Simulation summary

Within optB88-vdW, BAl3Sb4 (Pmm2) is found to have a volume of 27 Å³ per atom.

TiTaNb2Ru4 (Amm2) (at 6 GPa) was studied in MACE-MPA-0 (machine-learned potential), where its volume equals 15 Å³ per atom.

Within PET-OMAD-S (machine-learned potential), Ge2STe (P4/mmm) is found to have a volume of 23 Å³ per atom.

When Pt3Ga (P4/mbm) is measured, the volume is 14.76 Å³/atom (diffraction). Within SevenNet-0 (machine-learned potential), L12 Pt3Ga is found to have a volume of 15 Å³ per atom.

Within DFT (PBEsol), K2AgFeF6 (Fm-3m) is found to have a volume of 16 Å³ per atom.

Measurements on SrHgO2 (P3221) find a volume of 20.14 Å³/atom (diffraction). Within DFT (PBE), SrHgO2 (Pnma) is found to have a volume of 16 Å³ per atom.

Within DFT (PBEsol), Ga2AlPAs2 (Cm) is found to have a volume of 22 Å³ per atom.

Ge3Si3C2 (Pmm2) (+3.6% biaxial strain in the (001) plane) was studied in DFT (PBEsol), where its volume equals 16 Å³ per atom.

Within GFN1-xTB (tight binding), In2Al4As4BiP (P3m1) (at 1.5 GPa) is found to have a volume of 24 Å³ per atom.

Cu2Ag5In3 (Pm) (at 1.5 GPa) was studied in PET-MAD-S 1.6 (machine-learned potential), where its volume equals 18 Å³ per atom.

Within Stillinger-Weber (force field), CdZnSe2 (P-4m2) is found to have a volume of 25 Å³ per atom.

As measured, Cs2GeCl6 (Fm-3m) has a volume of 29.56 Å³/atom (diffraction). Within DFT (PBE), Cs2GeCl6 (Fm-3m) is found to have a volume of 32 Å³ per atom.